DFT results

When ordered Ba0.5Ca0.5FCl (space group R-3m) is calculated with PET-MAD-S 1.6 (machine-learned potential), the mean atomic volume is 24 Å3/atom.

When ordered Hg0.5Zn0.5Se (space group R3m) is calculated with PET-OMat-S (machine-learned potential), the mean atomic volume is 27 Å3/atom.

When TiMoIr3Co3 (space group Pm) is calculated with MACE-MPA-0 (machine-learned potential), the mean atomic volume is 13 Å3/atom.

When Mn6SiSnC2 (space group P4/mmm) (+2.4% biaxial strain in the (001) plane) is calculated with PBEsol, the mean atomic volume is 11 Å3/atom.

We ran PET-OMat-S (machine-learned potential) on In2GaP3 (space group Imm2) and found that its mean atomic volume is 24 Å3/atom.

We ran PET-MAD-S 1.6 (machine-learned potential) on Ag2InSn (space group Cmmm) ((010)-plane biaxial strain: -2%) and found that its mean atomic volume is 20 Å3/atom.

Experimentally, unstrained PtSe2 (P-3m1) has a volume of 20.18 Å³/atom (diffraction). When CdI2-type platinum(IV) selenide (under uniaxial strain of -1% in the [0001] direction) is calculated with PBE+D3(BJ), the mean atomic volume is 20 Å3/atom.

Experimentally, unstrained SiSe2 (Ibam) has a volume of 28.28 Å³/atom (diffraction). When SiSe2 (space group C2) (+2% biaxial strain in the (001) plane) is calculated with PBEsol, the mean atomic volume is 32 Å3/atom.

When 2H-niobium(IV) sulfide (at 2 GPa) is calculated with PBE+D3(BJ), the mean atomic volume is 18 Å3/atom.

We ran vdW-DF2 on ordered In0.8Al0.2P0.6Sb0.4 (space group R3m) and found that its mean atomic volume is 32 Å3/atom.

We ran SevenNet-l3i5+D3(BJ) (machine-learned potential) on Y2GeSiO7 (space group Cm) (-1% uniaxial strain along [001]) and found that its mean atomic volume is 14 Å3/atom.

We ran WC on wurtzite tin monocarbide and found that its mean atomic volume is 16 Å3/atom.

When ordered Mg0.25Zn0.75O (space group P3m1) is calculated with PBEsol, the mean atomic volume is 12 Å3/atom.

As measured, unstrained SiO2 (P41212) has a volume of 14.40 Å³/atom (338 K, diffraction). When α-cristobalite SiO2 (space group P41212) (+3% biaxial strain in the (110) plane) is calculated with Tersoff (force field), the mean atomic volume is 16 Å3/atom.

When Rb3Bi (space group Fm-3m) (at 2 GPa) is calculated with PET-OMat-S (machine-learned potential), the mean atomic volume is 41 Å3/atom.

We ran PBE on antiperovskite Co3SnC ((001)-plane biaxial strain: +1.2%) and found that its mean atomic volume is 12 Å3/atom.